Relaxed structures from a DFT study of Ag on Hf's site in HfZrO4 (Cmmm)

They can include metastable forms and reference structures, such as a clean host or a free molecule. Learned potentials proposed many of the starting structures, and made any amorphous part.

A periodic cell (AgHf23O96Zr24, charge -2, atomic moments summing to 1 μB), relaxed in r2SCAN:
144
Lattice="-13.71 0 0 -6.855 -6.8707 9.7154 -6.855 6.8707 9.7154" pbc="T T T"
O -11.564 0.001 0
O -8.929 0 0
Hf -6.855 0 0
O -4.78 0.001 0
O -2.146 0 0
Ag 0 0 0
Zr -10.313 0.002 1.607
Zr -3.396 0.002 1.607
Hf -13.71 0.01 3.219
O -8.933 -0.003 3.24
Hf -6.855 -0.004 3.242
O -4.777 -0.003 3.24
O -15.803 -0.021 3.253
O -11.617 -0.021 3.254
Zr -10.275 -0.001 4.846
Zr -3.434 -0.001 4.845
O -6.855 1.307 4.847
O -17.108 2.11 4.844
O -10.311 2.11 4.844
Zr -13.71 -3.425 4.853
O -17.134 -2.115 4.858
O -10.286 -2.115 4.858
O -13.71 -1.329 4.896
O -6.855 -1.332 4.851
O -13.71 1.341 4.899
Zr -6.855 3.435 4.866
O -8.221 3.329 6.443
O -5.488 3.329 6.443
Hf -17.14 -3.436 6.478
O -15.057 -3.438 6.482
O -12.363 -3.438 6.482
Hf -10.28 -3.436 6.478
O -8.207 -3.415 6.469
O -5.502 -3.415 6.469
O -15.796 -0.001 6.482
Hf -13.71 0.004 6.47
O -11.623 -0.001 6.482
O -8.939 -0.005 6.479
Hf -6.855 -0.01 6.485
O -4.771 -0.004 6.478
Hf -17.14 3.422 6.474
O -15.055 3.445 6.482
O -12.364 3.445 6.482
Hf -10.279 3.422 6.474
O -6.855 5.377 7.784
O -6.855 -5.499 7.979
O -13.71 -5.542 8.102
O -17.135 -4.752 8.094
O -10.284 -4.752 8.094
Zr -6.854 -3.471 8.107
Zr -13.71 -3.437 8.098
O -17.133 -2.113 8.101
O -10.287 -2.113 8.101
O -13.71 -1.323 8.103
O -6.854 -1.33 8.097
Zr -17.139 -0.003 8.096
Zr -10.281 -0.003 8.097
O -13.71 1.326 8.104
O -6.855 1.292 8.089
O -17.126 2.107 8.104
O -10.294 2.107 8.104
Zr -13.71 3.441 8.092
Zr -6.855 3.437 8.084
O -17.146 4.75 8.083
O -10.274 4.749 8.083
O -13.71 5.549 8.097
O -19.215 -3.43 9.72
Hf -17.142 -3.443 9.718
O -15.057 -3.44 9.716
O -12.363 -3.44 9.716
Hf -10.278 -3.443 9.718
O -8.205 -3.429 9.72
O -18.48 0.001 9.715
O -15.789 0 9.715
Hf -13.71 0 9.715
O -11.63 0.001 9.715
O -8.939 0 9.715
Hf -6.855 0 9.715
O -19.215 3.43 9.711
Hf -17.142 3.444 9.713
O -15.057 3.441 9.714
O -12.363 3.441 9.715
Hf -10.278 3.444 9.713
O -8.205 3.431 9.711
O -13.71 -5.548 11.334
O -17.146 -4.749 11.347
O -10.273 -4.749 11.347
Zr -20.565 -3.436 11.347
Zr -13.71 -3.44 11.339
O -17.126 -2.106 11.327
O -10.294 -2.107 11.327
O -20.565 -1.291 11.342
O -13.71 -1.325 11.326
Zr -17.139 0.003 11.334
Zr -10.28 0.003 11.334
O -20.565 1.331 11.334
O -13.71 1.324 11.327
O -17.133 2.114 11.33
O -10.286 2.114 11.33
Zr -13.71 3.438 11.333
Zr -20.565 3.471 11.324
O -17.135 4.753 11.337
O -10.285 4.753 11.337
O -13.71 5.543 11.329
O -20.564 5.5 11.451
O -20.565 -5.376 11.647
O -15.055 -3.444 12.948
O -12.364 -3.445 12.949
Hf -20.565 0.011 12.946
O -15.796 0.002 12.949
O -11.623 0.002 12.949
O -15.057 3.439 12.949
O -12.363 3.439 12.949
Hf -17.14 -3.421 12.957
Hf -10.279 -3.421 12.957
O -21.931 -3.328 12.987
O -19.198 -3.328 12.988
O -22.649 0.005 12.952
O -18.48 0.006 12.952
Hf -13.71 -0.004 12.961
O -21.917 3.416 12.962
O -19.212 3.416 12.962
Hf -17.14 3.436 12.953
Hf -10.28 3.436 12.953
O -13.71 -1.34 14.531
O -13.71 1.33 14.534
Zr -20.565 -3.434 14.564
O -17.109 -2.109 14.587
O -10.311 -2.109 14.587
O -20.565 -1.306 14.584
Zr -23.985 0.002 14.585
Zr -17.144 0.002 14.585
O -20.565 1.332 14.58
O -17.133 2.116 14.573
O -10.286 2.116 14.573
Zr -13.71 3.426 14.578
O -22.643 0.004 16.191
Hf -20.565 0.005 16.189
O -18.487 0.004 16.191
O -15.803 0.022 16.177
Hf -13.71 -0.008 16.212
O -11.617 0.022 16.177
Zr -24.023 -0.002 17.824
Zr -17.106 -0.002 17.824

A periodic cell (AgHf23O96Zr24, atomic moments summing to 0.9 μB), relaxed in r2SCAN:
144
Lattice="-13.71 0 0 -6.855 -6.8707 9.7154 -6.855 6.8707 9.7154" pbc="T T T"
O -11.649 0.001 0.001
O -8.956 0 -0.001
Hf -6.855 0 0
O -4.754 0 0
O -2.061 0 -0.001
Ag 0 0 0
Zr -10.302 0.001 1.627
Zr -3.407 0.001 1.627
O -15.793 -0.017 3.249
Hf -13.71 0.021 3.244
O -11.628 -0.016 3.248
O -8.94 -0.004 3.234
Hf -6.855 -0.009 3.235
O -4.77 -0.004 3.233
Zr -13.71 -3.419 4.851
O -10.274 -2.115 4.863
O -3.437 -2.115 4.863
O -13.71 -1.318 4.87
O -6.855 -1.337 4.855
Zr -10.28 -0.002 4.861
Zr -3.431 -0.002 4.861
O -13.71 1.333 4.865
O -6.855 1.306 4.853
O -17.13 2.11 4.852
O -10.29 2.11 4.852
Zr -6.855 3.426 4.853
O -8.198 -3.469 6.49
O -5.512 -3.47 6.49
Hf -17.135 -3.441 6.478
O -15.054 -3.434 6.474
O -12.366 -3.434 6.474
Hf -10.284 -3.441 6.478
O -15.792 0.002 6.478
Hf -13.71 0.003 6.481
O -11.628 0.002 6.478
O -8.935 -0.008 6.479
Hf -6.855 -0.013 6.472
O -4.776 -0.007 6.479
Hf -17.139 3.43 6.476
O -15.057 3.441 6.48
O -12.363 3.44 6.48
Hf -10.281 3.43 6.476
O -8.203 3.401 6.465
O -5.507 3.401 6.465
O -6.852 5.474 7.971
O -6.854 -5.585 8.129
O -13.71 -5.545 8.102
O -17.131 -4.759 8.096
O -10.29 -4.758 8.096
Zr -13.71 -3.433 8.095
Zr -6.855 -3.435 8.116
O -17.137 -2.115 8.096
O -10.284 -2.115 8.096
O -13.71 -1.321 8.097
O -6.855 -1.339 8.1
Zr -17.137 -0.002 8.097
Zr -10.284 -0.002 8.097
O -13.71 1.324 8.099
O -6.855 1.299 8.089
O -17.136 2.111 8.099
O -10.284 2.111 8.099
Zr -13.71 3.437 8.094
Zr -6.855 3.416 8.094
O -17.142 4.757 8.09
O -10.279 4.757 8.09
O -13.71 5.553 8.097
O -19.218 -3.427 9.718
Hf -17.136 -3.441 9.716
O -15.055 -3.436 9.715
O -12.365 -3.436 9.715
Hf -10.284 -3.44 9.716
O -8.202 -3.426 9.717
O -18.484 0 9.715
O -15.791 0 9.715
Hf -13.71 0 9.715
O -11.629 0 9.715
O -8.936 0 9.715
Hf -6.855 0.001 9.715
O -19.218 3.426 9.713
Hf -17.137 3.441 9.715
O -15.055 3.437 9.715
O -12.365 3.436 9.715
Hf -10.284 3.441 9.714
O -8.202 3.427 9.712
O -13.71 -5.553 11.334
O -17.141 -4.757 11.34
O -10.278 -4.757 11.34
Zr -20.565 -3.415 11.337
Zr -13.71 -3.437 11.335
O -17.136 -2.111 11.331
O -10.284 -2.111 11.331
O -20.565 -1.298 11.341
O -13.71 -1.324 11.331
Zr -17.136 0.002 11.334
Zr -10.283 0.002 11.334
O -20.565 1.34 11.331
O -13.71 1.321 11.334
O -17.136 2.115 11.335
O -10.283 2.115 11.335
Zr -20.565 3.436 11.313
Zr -13.71 3.433 11.335
O -17.13 4.758 11.334
O -10.29 4.759 11.334
O -13.71 5.545 11.328
O -20.566 5.586 11.302
O -20.568 -5.473 11.46
O -15.057 -3.44 12.95
Hf -13.71 -0.003 12.95
O -21.908 3.471 12.94
O -19.222 3.47 12.94
O -21.914 -3.401 12.965
O -19.216 -3.401 12.965
Hf -17.139 -3.43 12.955
O -12.363 -3.44 12.95
Hf -10.281 -3.43 12.955
O -22.644 0.008 12.951
Hf -20.565 0.014 12.959
O -18.485 0.008 12.951
O -15.792 -0.002 12.952
O -11.628 -0.002 12.952
Hf -17.136 3.441 12.952
O -15.054 3.434 12.957
O -12.366 3.434 12.956
Hf -10.284 3.441 12.952
Zr -20.565 -3.425 14.577
O -17.13 -2.11 14.578
O -10.29 -2.11 14.578
O -20.565 -1.306 14.578
O -13.71 -1.332 14.565
Zr -17.141 0.002 14.569
Zr -10.279 0.002 14.569
O -20.565 1.338 14.575
O -13.71 1.318 14.56
O -23.983 2.115 14.567
O -17.146 2.115 14.568
Zr -13.71 3.42 14.58
O -22.65 0.004 16.198
Hf -20.565 0.009 16.196
O -18.48 0.005 16.197
O -15.793 0.016 16.182
Hf -13.71 -0.019 16.187
O -11.627 0.017 16.181
Zr -24.013 -0.001 17.804
Zr -17.119 -0.001 17.804

A periodic cell (AgHf11O48Zr12, net moment 1 μB), relaxed in HSE06 with forces of up to 0.16 eV/Å left:
72
Lattice="6.855 -6.8707 0 -6.855 -6.8707 0 0 0 -9.7154" pbc="T T T"
O -1.341 -10.3 -9.714
O 1.329 -10.301 -9.713
O -0.007 -1.29 -8.164
Zr -0.007 -10.292 -8.096
O -3.434 -8.977 -8.106
O 3.423 -8.977 -8.107
O -0.007 -8.185 -8.103
Zr -3.455 -6.871 -8.093
Zr 3.444 -6.871 -8.093
O -0.007 -5.536 -8.105
O -3.438 -4.765 -8.095
O 3.427 -4.765 -8.095
Zr -0.006 -3.445 -8.122
O -0.011 -12.348 -7.99
Hf -0.006 -13.733 -6.487
Hf -3.432 -10.298 -6.482
O -1.344 -10.28 -6.468
O 1.331 -10.279 -6.469
Hf 3.419 -10.297 -6.482
O -4.769 -6.894 -6.475
O -2.102 -6.874 -6.491
Hf -0.006 -6.874 -6.48
O 2.091 -6.874 -6.491
O 4.756 -6.895 -6.473
O -1.335 -3.405 -6.499
O 1.323 -3.406 -6.499
O -0.006 -12.414 -4.871
Zr -0.006 -10.316 -4.857
O -3.431 -8.979 -4.851
O 3.418 -8.979 -4.851
O -0.006 -8.202 -4.857
Zr -3.427 -6.875 -4.863
Zr 3.414 -6.875 -4.863
O -0.006 -5.546 -4.868
O -3.431 -4.77 -4.875
O 3.42 -4.77 -4.874
Zr -0.006 -3.429 -4.869
O -0.007 -1.333 -4.855
O -4.768 -6.854 -3.252
O 4.755 -6.855 -3.251
O -1.344 -3.469 -3.258
O 1.332 -3.468 -3.258
O -1.335 -10.342 -3.226
O 1.323 -10.343 -3.226
O -2.104 -6.875 -3.234
Hf -0.007 -6.872 -3.247
O 2.091 -6.875 -3.235
Hf -3.431 -3.452 -3.243
Hf 3.418 -3.451 -3.244
Hf -0.007 -0.015 -3.237
O -0.001 -1.399 -1.732
O -0.005 -12.459 -1.564
Zr -0.006 -10.304 -1.602
O -3.439 -8.984 -1.63
O 3.426 -8.984 -1.63
O -0.006 -8.214 -1.621
Zr -3.456 -6.878 -1.632
Zr 3.442 -6.878 -1.631
O -0.005 -5.563 -1.622
O -3.435 -4.772 -1.619
O 3.422 -4.772 -1.619
Zr -0.006 -3.456 -1.633
Hf 3.422 -10.31 -0.005
O -4.806 -6.874 -0.004
O -2.123 -6.875 -0.005
Hf -0.006 -6.874 -0.005
O 2.11 -6.875 -0.004
O 4.794 -6.875 -0.006
Ag 6.849 -6.874 -0.003
O -1.339 -3.448 -0.012
O 1.327 -3.449 -0.011
Hf 3.421 -3.439 -0.005

A periodic cell (AgHf11O48Zr12, charge -1, net moment 2 μB), relaxed in HSE06 with forces of up to 0.20 eV/Å left:
72
Lattice="6.855 -6.8707 0 -6.855 -6.8707 0 0 0 -9.7154" pbc="T T T"
Zr 0.005 -10.325 -8.1
O -3.423 -8.99 -8.094
O 3.433 -8.99 -8.094
O 0.005 -8.206 -8.096
Zr -3.447 -6.881 -8.103
Zr 3.457 -6.88 -8.103
O 0.004 -5.554 -8.096
O -3.422 -4.771 -8.094
O 3.434 -4.771 -8.094
Zr 0.005 -3.436 -8.101
O 0.003 -12.372 -8.014
O 0.006 -1.389 -8.015
O -1.333 -10.293 -6.471
O 1.344 -10.294 -6.471
O -4.749 -6.879 -6.47
O -2.087 -6.881 -6.476
Hf 0.005 -6.88 -6.479
O 2.098 -6.88 -6.477
O 4.759 -6.881 -6.469
O -1.333 -3.466 -6.471
O 1.343 -3.468 -6.472
Hf -3.422 -3.445 -6.478
Hf 3.433 -3.445 -6.478
Hf 0.005 -0.01 -6.502
O 0.005 -12.417 -4.858
Zr 0.005 -10.328 -4.858
O -3.434 -8.986 -4.858
O 3.443 -8.987 -4.857
O 0.006 -8.208 -4.857
Zr -3.414 -6.88 -4.858
Zr 3.424 -6.88 -4.858
O 0.004 -5.552 -4.858
O -3.433 -4.774 -4.858
O 3.445 -4.774 -4.858
Zr 0.005 -3.433 -4.858
O 0.005 -1.344 -4.858
O -1.333 -10.293 -3.244
O 1.343 -10.294 -3.244
O -4.748 -6.879 -3.246
O -2.087 -6.881 -3.238
Hf 0.005 -6.88 -3.236
O 2.097 -6.88 -3.239
O 4.759 -6.881 -3.245
O -1.333 -3.466 -3.243
O 1.343 -3.467 -3.244
Hf -3.422 -3.445 -3.237
Hf 3.433 -3.445 -3.238
Hf 0.005 -0.01 -3.213
O 0.006 -12.372 -1.701
O 0.008 -1.389 -1.7
Zr 0.006 -10.325 -1.615
O -3.424 -8.99 -1.621
O 3.432 -8.99 -1.621
O 0.006 -8.206 -1.619
Zr -3.448 -6.881 -1.612
Zr 3.456 -6.88 -1.611
O 0.005 -5.554 -1.619
O -3.423 -4.771 -1.621
O 3.434 -4.771 -1.621
Zr 0.006 -3.436 -1.614
O -1.332 -10.303 0
O 1.343 -10.304 0.001
O -4.717 -6.879 0.001
O -2.088 -6.881 0
Hf 0.005 -6.88 0
O 2.098 -6.88 0.001
O 4.727 -6.881 0
O -1.333 -3.456 0
O 1.343 -3.458 0.001
Hf -3.422 -3.445 0
Hf 3.433 -3.445 0
Ag 0.005 -0.01 0

A periodic cell (AgHf11O48Zr12, charge -2, net moment 1 μB), relaxed in HSE06 with forces of up to 0.18 eV/Å left:
72
Lattice="6.855 -6.8707 0 -6.855 -6.8707 0 0 0 -9.7154" pbc="T T T"
Zr 0.007 -10.313 -8.084
O -3.429 -8.982 -8.103
O 3.442 -8.982 -8.104
O 0.008 -8.177 -8.095
Zr -3.454 -6.871 -8.114
Zr 3.467 -6.871 -8.113
O 0.007 -5.539 -8.1
O -3.433 -4.76 -8.091
O 3.447 -4.759 -8.092
Zr 0.007 -3.402 -8.101
O 0.007 -1.384 -8.001
O 0.007 -12.243 -7.807
Hf -3.418 -10.297 -6.476
Hf 3.431 -10.298 -6.477
Hf -6.847 -6.867 -6.504
O -4.738 -6.892 -6.472
O -2.087 -6.873 -6.481
Hf 0.006 -6.867 -6.482
O 2.1 -6.872 -6.479
O 4.752 -6.891 -6.472
O -1.336 -3.47 -6.475
O 1.35 -3.471 -6.475
O -1.349 -10.206 -6.448
O 1.364 -10.206 -6.447
O 0.007 -12.398 -4.856
Zr 0.007 -10.324 -4.862
O 0.006 -8.196 -4.856
Zr -3.41 -6.875 -4.861
Zr 3.423 -6.875 -4.86
O 0.006 -5.553 -4.865
O -3.454 -4.77 -4.873
O 3.468 -4.77 -4.873
Zr 0.007 -3.424 -4.859
O 0.007 -1.351 -4.865
O -3.454 -8.979 -4.848
O 3.468 -8.979 -4.848
O -1.349 -3.543 -3.273
O 1.363 -3.544 -3.273
O -1.336 -10.279 -3.247
O 1.35 -10.279 -3.246
O -4.737 -6.858 -3.249
O -2.088 -6.877 -3.241
Hf 0.007 -6.881 -3.239
O 2.1 -6.877 -3.241
O 4.752 -6.858 -3.249
Hf -3.416 -3.453 -3.244
Hf 3.431 -3.453 -3.245
Hf 0.008 -0.013 -3.217
O 0.006 -1.506 -1.913
O 0.006 -12.366 -1.721
Zr 0.008 -10.348 -1.619
O -3.432 -8.991 -1.63
O 3.447 -8.991 -1.629
O 0.007 -8.21 -1.621
Zr -3.453 -6.879 -1.606
Zr 3.468 -6.879 -1.608
O 0.006 -5.572 -1.625
O -3.428 -4.767 -1.618
O 3.443 -4.768 -1.617
Zr 0.007 -3.435 -1.636
Hf -3.42 -10.309 -0.003
O -1.332 -10.296 0.001
O 1.346 -10.296 0
Ag -6.847 -6.876 -0.002
O -4.699 -6.875 -0.003
O -2.082 -6.876 -0.002
Hf 0.006 -6.874 -0.003
O 2.096 -6.875 -0.004
O 4.714 -6.875 -0.002
O -1.332 -3.453 -0.006
O 1.346 -3.454 -0.005
Hf -3.42 -3.441 -0.002

A periodic cell (AgHf11O48Zr12, charge -3), relaxed in HSE06 with forces of up to 0.13 eV/Å left:
72
Lattice="6.855 -6.8707 0 -6.855 -6.8707 0 0 0 -9.7154" pbc="T T T"
Zr 0 -10.316 -8.092
O -3.437 -8.988 -8.094
O 3.438 -8.988 -8.093
O 0.001 -8.183 -8.09
Zr -3.445 -6.873 -8.119
Zr 3.447 -6.873 -8.121
O 0.001 -5.561 -8.089
O -3.437 -4.758 -8.094
O 3.439 -4.758 -8.094
Zr 0 -3.425 -8.093
O 0 -12.243 -7.815
O 0.002 -1.498 -7.82
O -1.354 -10.21 -6.451
O 1.356 -10.211 -6.452
O -4.738 -6.874 -6.473
O -2.085 -6.873 -6.459
Hf 0.001 -6.871 -6.475
O 2.088 -6.872 -6.46
O 4.739 -6.874 -6.473
O -1.354 -3.532 -6.452
O 1.356 -3.532 -6.452
Hf -3.427 -3.439 -6.475
Hf 3.429 -3.438 -6.474
Hf 0 -0.001 -6.512
O 0 -12.391 -4.858
Zr 0.001 -10.326 -4.858
O -3.481 -8.979 -4.858
O 3.482 -8.98 -4.858
O 0.001 -8.194 -4.858
Zr -3.417 -6.873 -4.858
Zr 3.419 -6.873 -4.857
O 0.001 -5.551 -4.858
O -3.48 -4.766 -4.858
O 3.482 -4.766 -4.858
Zr 0.001 -3.42 -4.858
O 0.001 -1.354 -4.858
O -1.354 -10.21 -3.265
O 1.356 -10.21 -3.264
O -2.085 -6.873 -3.257
O 2.087 -6.873 -3.256
O -1.354 -3.532 -3.264
O 1.356 -3.532 -3.264
O -4.739 -6.874 -3.243
Hf 0.001 -6.872 -3.241
O 4.74 -6.874 -3.243
Hf -3.427 -3.438 -3.241
Hf 3.429 -3.438 -3.241
Hf 0.001 -0.001 -3.204
O 0 -12.243 -1.901
O 0 -1.498 -1.896
Zr 0.001 -10.316 -1.624
O -3.437 -8.987 -1.622
O 3.438 -8.988 -1.623
O 0.001 -8.183 -1.626
Zr -3.445 -6.873 -1.598
Zr 3.448 -6.873 -1.595
O 0.001 -5.561 -1.627
O -3.437 -4.759 -1.622
O 3.439 -4.759 -1.623
Zr 0.001 -3.425 -1.624
Ag 0.002 -13.718 0
O -1.343 -10.288 0
O 1.345 -10.289 0
O -4.609 -6.876 -0.001
O -2.058 -6.873 0
Hf 0 -6.869 -0.001
O 2.058 -6.872 -0.001
O 4.612 -6.876 0
O -1.344 -3.456 0
O 1.345 -3.456 0
Hf -3.427 -3.438 -0.001
Hf 3.429 -3.438 -0.001

A periodic cell (AgHf11O48Zr12, charge -1), relaxed in HSE06 with forces of up to 0.13 eV/Å left:
72
Lattice="6.855 -6.8707 0 -6.855 -6.8707 0 0 0 -9.7154" pbc="T T T"
O 1.33 -10.296 -9.714
O -0.003 -1.276 -8.161
Zr -0.006 -10.295 -8.082
O -3.442 -8.969 -8.117
O 3.426 -8.969 -8.117
O -0.005 -8.163 -8.105
Zr -3.469 -6.863 -8.105
Zr 3.455 -6.862 -8.107
O -0.005 -5.52 -8.109
O -3.449 -4.755 -8.094
O 3.435 -4.755 -8.093
Zr -0.005 -3.415 -8.128
O -0.013 -12.23 -7.804
Hf -0.008 -13.706 -6.503
Hf -3.427 -10.279 -6.484
Hf 3.414 -10.28 -6.485
O -4.761 -6.902 -6.477
O -2.105 -6.869 -6.495
Hf -0.007 -6.872 -6.484
O 2.093 -6.869 -6.496
O 4.746 -6.905 -6.477
O -1.338 -3.408 -6.508
O 1.325 -3.409 -6.507
O -1.361 -10.194 -6.445
O 1.348 -10.197 -6.445
O -0.006 -12.401 -4.862
Zr -0.007 -10.322 -4.863
O -0.006 -8.192 -4.853
Zr -3.428 -6.871 -4.867
Zr 3.412 -6.871 -4.866
O -0.004 -5.549 -4.88
O -3.456 -4.766 -4.891
O 3.441 -4.766 -4.891
Zr -0.006 -3.42 -4.873
O -0.007 -1.34 -4.87
O -3.456 -8.974 -4.842
O 3.442 -8.974 -4.842
O -4.76 -6.84 -3.255
O 4.746 -6.835 -3.257
O -1.361 -3.546 -3.29
O 1.347 -3.542 -3.286
O -1.338 -10.332 -3.226
O 1.325 -10.331 -3.225
O -2.105 -6.871 -3.239
Hf -0.005 -6.87 -3.248
O 2.093 -6.872 -3.237
Hf -3.428 -3.46 -3.249
Hf 3.414 -3.46 -3.249
Hf -0.005 -0.036 -3.232
O -0.018 -1.508 -1.924
Zr -0.007 -3.445 -1.652
O -0.005 -12.464 -1.572
Zr -0.007 -10.327 -1.605
O -3.447 -8.986 -1.638
O 3.437 -8.986 -1.639
O -0.007 -8.221 -1.623
Zr -3.464 -6.878 -1.627
Zr 3.459 -6.878 -1.625
O -0.01 -5.578 -1.627
O -3.44 -4.771 -1.616
O 3.429 -4.771 -1.616
O -1.343 -10.294 0.001
Hf 3.422 -10.306 -0.008
O -4.79 -6.869 -0.01
O -2.119 -6.871 -0.007
Hf -0.005 -6.87 -0.008
O 2.106 -6.869 -0.011
O 4.78 -6.87 -0.008
Ag 6.852 -6.87 -0.007
O -1.343 -3.446 -0.016
O 1.33 -3.446 -0.02
Hf 3.421 -3.435 -0.008

A periodic cell (AgHf11O48Zr12, net moment 1 μB), relaxed in DD-RSH-CAM with forces of up to 0.20 eV/Å left:
72
Lattice="6.855 -6.8707 0 -6.855 -6.8707 0 0 0 -9.7154" pbc="T T T"
O -1.336 -10.297 -9.713
O 1.324 -10.298 -9.712
O -0.007 -1.282 -8.169
Zr -0.007 -10.286 -8.095
O -3.437 -8.979 -8.106
O 3.425 -8.979 -8.107
O -0.007 -8.181 -8.102
Zr -3.456 -6.871 -8.094
Zr 3.445 -6.871 -8.095
O -0.007 -5.538 -8.105
O -3.44 -4.762 -8.095
O 3.429 -4.763 -8.096
Zr -0.006 -3.447 -8.124
O -0.011 -12.343 -7.987
Hf -0.006 -13.731 -6.488
Hf -3.432 -10.298 -6.482
O -1.339 -10.28 -6.468
O 1.327 -10.279 -6.468
Hf 3.419 -10.298 -6.482
O -4.765 -6.892 -6.476
O -2.108 -6.873 -6.49
Hf -0.006 -6.873 -6.48
O 2.097 -6.874 -6.491
O 4.753 -6.893 -6.475
O -1.33 -3.406 -6.5
O 1.317 -3.406 -6.501
O -0.006 -12.417 -4.87
Zr -0.006 -10.316 -4.857
O -3.432 -8.982 -4.852
O 3.419 -8.982 -4.851
O -0.006 -8.199 -4.857
Zr -3.429 -6.875 -4.863
Zr 3.416 -6.875 -4.863
O -0.006 -5.549 -4.868
O -3.432 -4.768 -4.874
O 3.42 -4.768 -4.874
Zr -0.006 -3.429 -4.87
O -0.007 -1.33 -4.856
O -4.764 -6.856 -3.251
O -1.339 -3.468 -3.258
O 1.327 -3.468 -3.258
O -1.329 -10.341 -3.224
O 1.317 -10.342 -3.224
O -2.11 -6.875 -3.235
Hf -0.007 -6.873 -3.246
O 2.096 -6.875 -3.235
O 4.752 -6.857 -3.249
Hf -3.431 -3.451 -3.243
Hf 3.419 -3.45 -3.244
Hf -0.007 -0.016 -3.237
O -0.002 -1.404 -1.736
O -0.005 -12.467 -1.558
Zr -0.006 -10.303 -1.6
O -3.441 -8.986 -1.629
O 3.427 -8.987 -1.63
O -0.006 -8.212 -1.621
Zr -3.456 -6.878 -1.63
Zr 3.443 -6.878 -1.63
O -0.005 -5.568 -1.623
O -3.437 -4.77 -1.619
O 3.424 -4.77 -1.619
Zr -0.006 -3.464 -1.633
Hf 3.422 -10.31 -0.005
O -4.805 -6.875 -0.004
O -2.128 -6.875 -0.005
Hf -0.006 -6.874 -0.005
O 2.115 -6.875 -0.005
O 4.793 -6.875 -0.006
Ag 6.849 -6.874 -0.003
O -1.334 -3.45 -0.013
O 1.322 -3.451 -0.012
Hf 3.421 -3.439 -0.005

A periodic cell (AgHf11O48Zr12, charge -1, net moment 2 μB), relaxed in DD-RSH-CAM with forces of up to 0.26 eV/Å left:
72
Lattice="6.855 -6.8707 0 -6.855 -6.8707 0 0 0 -9.7154" pbc="T T T"
Zr 0.005 -10.325 -8.1
O -3.424 -8.993 -8.094
O 3.434 -8.992 -8.094
O 0.005 -8.204 -8.096
Zr -3.447 -6.881 -8.105
Zr 3.458 -6.88 -8.105
O 0.004 -5.556 -8.095
O -3.423 -4.768 -8.094
O 3.435 -4.768 -8.094
Zr 0.005 -3.435 -8.1
O 0.003 -12.373 -8.016
O 0.005 -1.387 -8.016
O -1.328 -10.295 -6.471
O 1.339 -10.295 -6.471
O -4.744 -6.879 -6.471
O -2.092 -6.881 -6.476
Hf 0.005 -6.88 -6.479
O 2.103 -6.88 -6.476
O 4.754 -6.881 -6.47
O -1.328 -3.465 -6.471
O 1.339 -3.466 -6.472
Hf -3.422 -3.445 -6.478
Hf 3.433 -3.445 -6.478
Hf 0.005 -0.01 -6.505
O 0.005 -12.421 -4.858
Zr 0.005 -10.329 -4.858
O -3.432 -8.989 -4.858
O 3.442 -8.989 -4.857
O 0.006 -8.206 -4.857
Zr -3.415 -6.88 -4.858
Zr 3.425 -6.88 -4.858
O 0.004 -5.555 -4.858
O -3.431 -4.771 -4.858
O 3.443 -4.771 -4.858
Zr 0.006 -3.432 -4.858
O 0.005 -1.34 -4.858
O -1.328 -10.294 -3.244
O 1.339 -10.296 -3.244
O -4.743 -6.879 -3.245
O -2.092 -6.881 -3.238
Hf 0.005 -6.88 -3.236
O 2.102 -6.88 -3.239
O 4.754 -6.881 -3.244
O -1.328 -3.465 -3.243
O 1.338 -3.466 -3.244
Hf -3.422 -3.445 -3.237
Hf 3.433 -3.445 -3.238
Hf 0.005 -0.01 -3.21
O 0.006 -12.374 -1.7
O 0.008 -1.387 -1.699
Zr 0.006 -10.325 -1.615
O -3.424 -8.993 -1.621
O 3.433 -8.992 -1.621
O 0.006 -8.204 -1.62
Zr -3.448 -6.881 -1.609
Zr 3.457 -6.88 -1.609
O 0.005 -5.556 -1.62
O -3.423 -4.768 -1.621
O 3.434 -4.768 -1.621
Zr 0.006 -3.435 -1.614
O -1.328 -10.302 0
O 1.338 -10.303 0.001
O -4.713 -6.879 0.001
O -2.091 -6.881 0
Hf 0.005 -6.88 0
O 2.101 -6.88 0.001
O 4.723 -6.881 0
O -1.328 -3.458 0
O 1.339 -3.459 0.001
Hf -3.422 -3.445 0
Hf 3.433 -3.445 0
Ag 0.005 -0.01 0.001
